Simulation summary

Task: estimate the HSE06 result for O_F in F3HLi4 (space group Pm-3m) (substituted fraction x = 1/12).
Answer: computed max. energy gap near E_F 6.982 eV, total spin magnetic moment of the cell 1 Bohr magnetons and highest spin magnetic moment among all atomic sites 0.628 Bohr magnetons

Task: estimate the HSE06 result for neutral V_Se in Hg3Se4Zn (space group I-42m) (32-atom supercell).
Answer: computed max. energy gap near E_F 1.016 eV and computed E_gap (HOMO-LUMO) 1.016 eV

Task: estimate the HSE06 result for Pd_Mg in antifluorite magnesium methanide (2.5% Pd substitution).
Answer: computed max. energy gap near E_F 0.744 eV, computed E_gap (HOMO-LUMO) 0.370 eV, total spin magnetic moment of the cell 2 Bohr magnetons and highest spin magnetic moment among all atomic sites 0.498 Bohr magnetons

Task: estimate the N12-SX result for Ge2SSn2Te3 (space group Pm).
Answer: computed max. energy gap near E_F 0.838 eV and computed E_gap (HOMO-LUMO) 0.838 eV

Task: estimate the DSH result for S_O (3-fold site) in benitoite-type BaO9Si4 (substituted fraction x = 1/18).
Answer: computed max. energy gap near E_F 6.977 eV and computed E_gap (HOMO-LUMO) 6.977 eV

Task: estimate the HSE06 result for Cu_Si in ZnSiO3 (zinc metasilicate) (space group Ibam) (substituted fraction x = 1/8).
Answer: computed max. energy gap near E_F 2.718 eV, computed E_gap (HOMO-LUMO) 1.173 eV, total spin magnetic moment of the cell 1 Bohr magnetons and highest spin magnetic moment among all atomic sites 0.360 Bohr magnetons

Q: What does PBEsol give for Si_P in GaPRb (space group C2/m) (substituted fraction x = 1/12)?
A: The computed max. energy gap near E_F is 0.222 eV and the computed E_gap (HOMO-LUMO) is 0.000 eV.

Q: What does HSE06 give for V substituting for Te in γ-TeO2 (space group P212121) (1 in 8) (remark: doubtful)?
A: The computed max. energy gap near E_F is 2.979 eV.
Experiment gives undoped TeO2 (α, P41212) an optical gap of 3.75 eV.

Task: estimate the DD-r2SCANH result for MgLa2GeO6 (space group R-3).
Answer: computed max. energy gap near E_F 7.065 eV and computed E_gap (HOMO-LUMO) 7.065 eV

Task: estimate the r2SCAN result for Ga_Zn in HgS2Zn (space group I-42d) (substituted fraction x = 1/8).
Answer: computed max. energy gap near E_F 0.914 eV and computed E_gap (HOMO-LUMO) 0.000 eV

Task: estimate the PBEsol result for neutral P_As (next to 3 Ga and 1 In) in As2Ga2InP (space group Cm) (36-atom supercell).
Answer: computed max. energy gap near E_F 0.362 eV and computed E_gap (HOMO-LUMO) 0.362 eV

Q: What does r2SCAN give for O6PdSr2Te (space group C2/m)?
A: The computed max. energy gap near E_F is 1.739 eV and the computed E_gap (HOMO-LUMO) is 1.739 eV.

Q: What does HSE06 give for Cu2HgS4Sn (space group I-42m)?
A: The computed max. energy gap near E_F is 0.797 eV and the computed E_gap (HOMO-LUMO) is 0.797 eV.
Experiment gives Cu2HgS4Sn (I-42m) a band gap of 0.9 eV (powder, diffuse reflectance).

Q: What does r2SCANh give for BaTa2O6 (barium metatantalate) (space group P-31m)?
A: The computed max. energy gap near E_F is 5.709 eV and the computed E_gap (HOMO-LUMO) is 5.709 eV.
Experiment gives BaTa2O6 (orthorhombic) a band gap of 4.1 eV.

Task: estimate the HSE06 result for WO3 (space group Pm-3m).
Answer: computed max. energy gap near E_F 1.622 eV and computed E_gap (HOMO-LUMO) 1.622 eV
Experiment gives WO3 (P21/c) a band gap of 2.6 eV (bulk).

Task: estimate the DD-RSH-CAM result for CrF6GaIn (space group C2).
Answer: computed max. energy gap near E_F 6.433 eV, computed E_gap (HOMO-LUMO) 6.433 eV and highest spin magnetic moment among all atomic sites 3.439 Bohr magnetons

Task: estimate the DD-r2SCANH result for neutral Ga_i in B2Ga2O7Sr (space group Cmcm) (48-atom supercell) (remark: doubtful).
Answer: computed max. energy gap near E_F 2.982 eV

Q: What does HSE06 give for Ta_Sn in stannite copper cadmium tin selenide (substituted fraction x = 1/4)?
A: The computed max. energy gap near E_F is 0.967 eV and the computed E_gap (HOMO-LUMO) is 0.000 eV.
Measurements on undoped Cu2CdSnSe4 (tetragonal, I-42m) find a band gap of 0.89 eV.

Task: estimate the HSE06 result for Hf2S10Ti2Zr (space group P3m1).
Answer: computed max. energy gap near E_F 1.063 eV and computed E_gap (HOMO-LUMO) 1.063 eV

Q: What does r2SCAN give for Se_O in lithium niobite (LiNbO2) (substituted fraction x = 1/16)?
A: The computed max. energy gap near E_F is 1.651 eV and the computed E_gap (HOMO-LUMO) is 1.651 eV.

Task: estimate the r2SCAN+rVV10 result for neutral V_Ga (5-fold site) in Ga2In3N8Sc3 (space group Cm) (48-atom supercell) (remark: doubtful: the moment doesn't fit the electron count, so bands are partly filled on this k-mesh).
Answer: computed max. energy gap near E_F 1.902 eV and computed E_gap (HOMO-LUMO) 0.000 eV

Q: What does DD-RSH-CAM give for BaH4O4P2 (space group Ccce)?
A: The computed max. energy gap near E_F is 8.913 eV and the computed E_gap (HOMO-LUMO) is 8.913 eV.

Q: What does HSE06 give for S_I (2-fold site) in a sheet of I2PdTe (25% S substitution)?
A: The computed max. energy gap near E_F is 0.719 eV and the computed E_gap (HOMO-LUMO) is 0.000 eV.

Q: What does HSE06+D3(BJ) give for Bi2S4Sr3Te2 (space group R-3m)?
A: The computed max. energy gap near E_F is 1.578 eV and the computed E_gap (HOMO-LUMO) is 1.578 eV.

Q: What does LAK give for phenacite-type trigermanium tetranitride?
A: The computed max. energy gap near E_F is 2.591 eV and the computed E_gap (HOMO-LUMO) is 2.591 eV.

Task: estimate the LDA result for rhombohedral perovskite AlBiO3.
Answer: computed max. energy gap near E_F 2.964 eV and computed E_gap (HOMO-LUMO) 2.964 eV

Task: estimate the N12-SX result for neutral Ga_P (site 3 of 8) in AlGa3P4 (space group P3m1) (48-atom supercell) (remark: doubtful: the moment doesn't fit the electron count, so bands are partly filled on this k-mesh).
Answer: computed max. energy gap near E_F 0.828 eV, computed E_gap (HOMO-LUMO) 0.000 eV, total spin magnetic moment of the cell 0.998 Bohr magnetons and highest spin magnetic moment among all atomic sites 0.206 Bohr magnetons

Q: What does PBEsol give for YRhF6 (space group R-3)?
A: The computed max. energy gap near E_F is 1.879 eV and the computed E_gap (HOMO-LUMO) is 1.879 eV.

Task: estimate the GW (G0W0@r2SCAN) result for neutral V_Sn in N4Si2Sn (space group Cc) (28-atom supercell) (remark: doubtful).
Answer: computed max. energy gap near E_F 1.316 eV

Task: estimate the HISS result for Te substituting for Se (site 1 of 6) in a sheet of WMo4S4Se6 (1 in 12).
Answer: computed max. energy gap near E_F 2.095 eV and computed E_gap (HOMO-LUMO) 2.095 eV

Task: estimate the HSE06 result for Sr_La in La2LuO6Y (space group P21/c) (substituted fraction x = 1/8).
Answer: computed max. energy gap near E_F 6.026 eV, computed E_gap (HOMO-LUMO) 0.000 eV, total spin magnetic moment of the cell 1 Bohr magnetons and highest spin magnetic moment among all atomic sites 0.207 Bohr magnetons

Task: estimate the HSE06 result for neutral V_Be in BeO (beryllium monoxide) (space group Pm-3n) (48-atom supercell).
Answer: computed max. energy gap near E_F 4.791 eV, computed E_gap (HOMO-LUMO) 1.696 eV, total spin magnetic moment of the cell 2 Bohr magnetons and highest spin magnetic moment among all atomic sites 0.382 Bohr magnetons
Experiment gives undoped BeO (P63mc) a band gap of 10.6 eV.